First-principles data

When InAgI$_{2}$ [I4/mcm] is calculated with r2SCAN+rVV10, the atomic volume is 32.5 Å³ per atom.
When Cs2MgH4 [Pnma] is calculated with r2SCAN+rVV10, the atomic volume is 24.4 Å³ per atom. Experiment gives it a volume of 23.59 Å³/atom (diffraction).
We ran PBEsol on HfFeSi [Pnma] and found that its atomic volume is 14.1 Å³ per atom.
We ran r2SCAN+rVV10 on CaAs [P6$_{3}$/mmc] and found that its atomic volume is 25.8 Å³ per atom. Measurements on CaAs (P-62m) find a volume of 26.39 Å³/atom (diffraction).